First-principles data

GaScCu$_2$O$_4$ (space group P$\bar{3}$m1, trigonal) by SevenNet-l3i5+D3(BJ) (machine-learned potential) => cell volume per atom 11.9 Å^3/atom
In$_2$S$_3$ (space group R$\bar{3}$c, rhombohedral) by rev-vdW-DF2 => cell volume per atom 22.8 Å^3/atom [lab value: volume 21.83 Å³/atom (diffraction)]
B2 NiAl (space group Pm-3m) by DFT-PBEsol => cell volume per atom 11.7 Å^3/atom [lab value: volume 11.96 Å³/atom (diffraction)]
SnSiO$_4$ (space group P2, monoclinic), external pressure of 3 GPa by DFT-PBEsol => cell volume per atom 12.1 Å^3/atom
Zn$_3$MgO$_4$ (space group Pc, monoclinic) by PET-OMat-S+D3(BJ) (machine-learned potential) => cell volume per atom 12.1 Å^3/atom
ThCr2Si2-type Co$_2$PrSi$_2$, -0.8% (001) biaxial strain by CHGNet 0.3.0 (machine-learned potential) => cell volume per atom 15.7 Å^3/atom
D023 ZrAl3 (space group I4/mmm), at 7.5 GPa by DFT-r2SCAN => cell volume per atom 16.2 Å^3/atom [lab value: ZrAl3 (I4/mmm) at ambient pressure: volume 17.28 Å³/atom (diffraction)]
ZnHgTe$_2$ (space group P6$_3$mc, hexagonal) by PET-OMat-S (machine-learned potential) => cell volume per atom 33.1 Å^3/atom
SnZn$_4$GeSi$_2$N$_8$ (space group P1, triclinic), -2% (001) biaxial strain by PET-OMat-S (machine-learned potential) => cell volume per atom 11.4 Å^3/atom
diamond-cubic Ge by revTPSS => cell volume per atom 22.2 Å^3/atom [lab value: volume 22.64 Å³/atom (298 K, diffraction)]
Mn$_3$Ba$_2$Ge (space group Pmc2$_1$, orthorhombic) by DFT-PBE => cell volume per atom 27.8 Å^3/atom
HfSiO$_4$ (space group F$\bar{4}$3m, cubic), +2% (001) biaxial strain by SevenNet-l3i5 (machine-learned potential) => cell volume per atom 23.6 Å^3/atom [lab value: unstrained HfSiO4 (I41/amd): volume 10.73 Å³/atom (diffraction)]
Ni$_4$Pt$_4$CoFe$_3$ (space group Pmm2, orthorhombic), +1% [100] uniaxial strain by DFT-PBE => cell volume per atom 13.0 Å^3/atom
TaRuBa$_2$O$_6$ (space group P4/mmm, tetragonal) by DFT-PBE => cell volume per atom 13.6 Å^3/atom
Ca2MgZnN2I2 (space group Cmm2) by PBEsol+D3 => cell volume per atom 23.7 Å^3/atom
Mo$_2$SSe$_3$ (space group P$\bar{3}$m1, trigonal), P$\bar{3}$m1 configuration, 20% heteroatomic pairs by PET-OMat-S+D3(BJ) (machine-learned potential) => cell volume per atom 19.1 Å^3/atom
Sn$_2$NF$_4$I (space group Pmmm, orthorhombic) by PET-MAD-S 1.6 (machine-learned potential) => cell volume per atom 22.8 Å^3/atom
VPbO$_3$ (space group P4mm, tetragonal) by rev-vdW-DF2 => cell volume per atom 13.5 Å^3/atom [lab value: volume 13.45 Å³/atom (90 K, diffraction)]
Mg3CuO4 (space group Pm-3m), -1% biaxial strain in the (001) plane by DFT-r2SCAN => cell volume per atom 9.1 Å^3/atom
Hg$_4$S$_2$SeTe (space group Pmmm, orthorhombic) by PET-OMAD-S (machine-learned potential) => cell volume per atom 22.7 Å^3/atom
51R-SiC (space group R3m, rhombohedral), +1.5% (0001) biaxial strain by PET-OMat-S (machine-learned potential) => cell volume per atom 10.8 Å^3/atom [lab value: unstrained SiC (51-layer polytype, R3m): volume 10.34 Å³/atom (diffraction)]
PtAuRuAl (space group Pmmm), at 9 GPa by CHGNet 0.3.0 (machine-learned potential) => cell volume per atom 14.7 Å^3/atom
CaPbTi2O6 (space group P4/mmm) by DFT-PBE => cell volume per atom 12.1 Å^3/atom
In$_3$GaAs$_4$ (space group R3m, rhombohedral) by DFT-PBE => cell volume per atom 28.1 Å^3/atom